DFT results

r²SCAN+D3(BJ)-ATM predicts that β-TaNO [P21/c] has a theoretical minimum direct band gap of 2.575 eV. Experiment gives it a smallest direct gap of 2.67 eV (powder, optical). GGA-PBE gives O substituting for P in Al2PAs [P-4m2] (1 in 8) an a-axis lattice constant of 3.934 angstrom, a unit cell dimension c of 5.537 angstrom, an average nearest-neighbor distance at the 4-coordinate dopant site of 2.097 angstrom and a change in average atomic volume of -3.297 %. DFT-LDA gives RuIrNiCu [Pmm2] (remark: doubtful: it includes the strain energy of another functional's geometry) a formation enthalpy of 0.13 eV atom⁻¹. r²SCAN predicts that the neutral K_Cs defect in ordered Cs0.25K0.75Cl [Pm-3m] (supercell size: 32 atoms, reference: pure elements) (remark: doubtful: it includes the strain energy of another functional's geometry) has an energy of formation of -0.26 eV. r²SCAN gives the As_Si defect in ordered PdNiSi0.5Ge1.5 [Pm] (1/4 substitution) an electronic DOS in a window of about ±0.4 eV centered on the Fermi energy of 0.337 states/eV per atom. HSE06@PBE predicts that the (001) facet of galena (PbS) (film thickness 5.9 Å) has a CBM depth below vacuum of 2.59 eV. As measured, PbS (Fm-3m) has an electron affinity of 4.6 eV (300 K). revPBE+D3(BJ) predicts that the (110) facet of cubic InN (film thickness 8.8 Å) (remark: doubtful: it includes the strain energy of another functional's geometry) has a surface energy per unit area of 1.79 J/m². PBE0@PBE gives a sheet of LiBiCl2Br2 [Cmmm] (layer count 2) a CBM depth below vacuum of 3.38 eV. HSE06@PBE predicts that the (110) facet of zinc-blende Si0.5Ge0.5 [F-43m] (hydrogen-terminated film, 7.9 Å thick) has a CBM depth below vacuum of 3.08 eV. GGA-PBEsol gives the (110) facet of InSb-I (film thickness 6.9 Å) an ionisation energy of 4.60 eV. As measured, it has an ionisation energy of 4.77 eV (single crystal, (110) face, photoelectric threshold). SCAN gives a sheet of GeBi2Te4 [R-3m] (layer count 2) a CBM depth below vacuum of 4.26 eV. GGA-PBEsol predicts that K2Na2H4Se3S [Cm] has an electron effective mass of 0.32 mₑ. GGA-PBE predicts that RuMo3Si8 [Cmmm] has a theoretical Eg of 0.00 eV. PET-MAD-S 1.6 (machine-learned potential) gives the (11-20) facet of CuPt-ordered In0.5Ga0.5Sb (film thickness 6.6 Å) a surface energy per unit area of 0.50 J/m². GGA-PBEsol predicts that ordered SrHf0.5Zr0.5O3 [P4/mbm] has a static dielectric constant κ of 40.5. GGA-PBE predicts that the Si_I defect (site 4 of 4) in triclinic KIO3 (dopant: Si, 25%) (remark: doubtful) has an average nearest-neighbor distance at the 3-coordinate dopant site of 1.583 angstrom. GGA-PBEsol predicts that the (110) facet of tetragonal LaC2 (film thickness 11.0 Å) has a surface energy per unit area of 0.65 J/m². GGA-PBE predicts that the (001) facet of Ba2SnO4 [I4/mmm] (film thickness 13.4 Å) has an ionisation energy of 3.65 eV. HSEsol gives a sheet of ScNbN2Br2 (remark: doubtful) a CBM depth below vacuum of 5.97 eV. PBEsol0 gives Zn2Hg2S3Se [Pmm2] a theoretical Eg of 1.53 eV. GGA-PBE predicts that a neutral Zn-on-Te antisite (next to 1 Cd and 3 Zn) in CdZnTe2 [P3m1] (36-atom cell, from the pure elements) has an energy of formation of 3.23 eV. GGA-PBEsol predicts that ordered PbZr0.5Ti0.5O3 [P4/mmm] has a density of 8.219 g/cm^3, an average nearest-neighbor distance of 2.149 angstrom, an a-axis lattice constant of 5.685 angstrom, a unit cell dimension c of 4.061 angstrom and a mean nearest-neighbour (NN) distance of lead for a coordination number of 12 of 2.853 angstrom. PBE+D3(BJ) predicts that a neutral Se vacancy (next to 3 Mo) in WMoSe4 [P-6m2] (24-atom cell, from the pure elements) has an energy of formation of 3.17 eV. r²SCAN gives CaP3 [C2/m] a formation enthalpy of -0.75 eV atom⁻¹. WC gives CaHgF2I2 [R-3m] a formation enthalpy of -2.19 eV atom⁻¹. GGA-PBEsol predicts that the neutral Cd_Pb defect in Na2CdPb [F-43m] (32-atom supercell) has an electronic DOS in a window of about ±0.4 eV centered on the Fermi energy of 0.225 states/eV per atom. SCAN predicts that a sheet of 24H-CdI2 (layer count 2) has an ionisation energy of 6.60 eV. GGA-PBEsol gives the (001) facet of C49 TiSi2 [Cmcm] (film thickness 8.9 Å) a surface energy per unit area of 1.85 J/m². GGA-PBEsol gives a neutral Al vacancy (next to 8 Al and 4 Ti) in TiAl2 [Cmcm] (36-atom cell) an electronic DOS in a window of about ±0.4 eV centered on the Fermi energy of 0.742 states/eV per atom. HSE03 gives ZnSiN2 [R3m] a theoretical minimum direct band gap of 1.710 eV. WC predicts that the (11-20) surface of w-BN [P63mc] (11.5 Å film) has a CBM depth below vacuum of 2.80 eV. In the lab, BN (cubic, F-43m) shows an electron affinity of -0.3 eV. GGA-PBEsol gives a neutral Cu interstitial in Sc2InGaO6 [R3] (40-atom cell, from the pure elements) an energy of formation of 4.37 eV.